CrTi₂VC₄ (C2/m, monoclinic); MACE-MPA-0 (machine-learned potential); formation enthalpy: -0.59 eV atom⁻¹
AuLi₅Cl₆ (R3, rhombohedral), -1.2% [0001] uniaxial strain; GGA-PBE; average lateral strain: 0.484 %
CuCo₇ (P4/mmm, tetragonal); GGA-PBEsol; N(E) within ~0.2 eV of E_F: 1.128 states/eV per atom; spin polarization near the Fermi level: -72.54 %; maximum site-projected spin moment: 1.648 μB
ordered Sn₀.₂₅Si₀.₂₅Ge₀.₅ (P3m1, trigonal), -1.2% [112̄0] uniaxial strain; GFN1-xTB (tight binding); E_strained − E_unstrained: 0.915 meV atom⁻¹; uniaxial stress σ (positive in tension): -0.890 GPa
ordered Cd₀.₅Zn₀.₅SnO₂ (P4mm, tetragonal); rVV10; calculated min. direct gap: 1.352 eV
CaNi₃Mn₄O₁₂ (Im3̄, cubic); PBE+U; magnetic moment: 0.30 Bohr magnetons per atom
CuAu-ordered Ga₀.₅Al₀.₅N (P4̄m2, tetragonal), (001)-plane biaxial strain: +2%, cell clamped out of plane; GGA-PBE; E_strained − E_unstrained: 10.73 meV atom⁻¹; avg. in-plane stress (+ = tension): 7.532 GPa
3C-silicon carbide (F4̄3m, cubic), -1.5% [001] uniaxial strain; MEAM (force field) (remark: without LO-TO splitting); ω_max(Γ): 1152 1/cm; vs measured: unstrained SiC (3C (zinc blende), F-43m): highest zone-centre phonon 797.5 cm⁻¹ (292 K, FTIR reflectance)
SnGeSiO6 (P2); GGA-PBE; conduction-band effective mass: 0.53 m_0
Cs₂HgS₂ (Pbam, orthorhombic); GGA-PBE; harmonic average of the effective mass of holes over crystal directions: 3.109 m_0
gallium arsenide; GW (G0W0@PBE); calculated min. direct gap: 1.324 eV; vs measured: band gap 1.42 eV (300 K, bulk)
wurtzite AlAs (P63mc), +3% shear strain between [0001] and [11-20]; HSE06@PBE (remark: doubtful: the k-points may have missed a band edge, or a crossing of bands); calculated band gap E_g: 2.35 eV; vs measured: unstrained AlAs (F-43m): band gap 2.13 eV (indirect)
ZrMoTe₄ (P6̄m2, hexagonal); DFT-LDA; N(E) within ~0.2 eV of E_F: 0.346 states/eV per atom
Cu₂PbSnTe₄ (I4̄, tetragonal); GGA-PBEsol; cell volume per atom: 31.9 Å3/atom
magnesium oxide; r²SCAN+rVV10; cell volume per atom: 9.2 Å3/atom; vs measured: volume 9.34 Å³/atom (296 K, diffraction)
LaLuY2O6 (Pm), -3% uniaxial strain along [010]; LAK (remark: doubtful); conduction-band effective mass: 1.04 m_0
Cs₄WTeO₆ (P3, trigonal); DFT-LDA; a: 6.645 Å; c lattice constant: 7.838 Å; ρ: 5.203 g/cm³; mean nearest-neighbor separation: 2.208 Å
PbSnBi2 (P3m1), +1.5% biaxial strain in the (0001) plane; GGA-PBE; cell volume per atom: 39.5 Å3/atom
NiSn₄ (Ccce, orthorhombic); DFT-LDA (remark: doubtful: it includes the strain energy of another functional's geometry); formation enthalpy: -0.15 eV atom⁻¹
MnCdTe₂ (R3m, rhombohedral), ferromagnetic; GGA-PBEsol; a: 4.522 Å; c lattice constant: 21.86 Å; ρ: 5.438 g/cm³; mean nearest-neighbor separation: 2.723 Å
rhombohedral lanthanum aluminate, +2.4% [11̄00] uniaxial strain; GGA-PBE; E_strained − E_unstrained: 5.519 meV atom⁻¹; uniaxial stress σ (positive in tension): 6.710 GPa
rock-salt HfN (Fm-3m); TPSS; formation enthalpy: -1.85 eV atom⁻¹; vs measured: formation enthalpy -88.24 kcal/mol, or -1.913 eV/atom (cubic)
AlFeP₂S₆, atomically thin sheet, +2.4% uniaxial strain along the shortest lattice vector, other dimensions fixed; PET-OMat-S (machine-learned potential); E_strained − E_unstrained: 4.117 meV atom⁻¹; in-plane uniaxial stress (+ tensile, − compressive): 1.792 N/m
Ru (Im-3m); DFT-LDA; cell volume per atom: 13.5 Å3/atom; vs measured: Ru (P63/mmc): volume 13.57 Å³/atom (diffraction)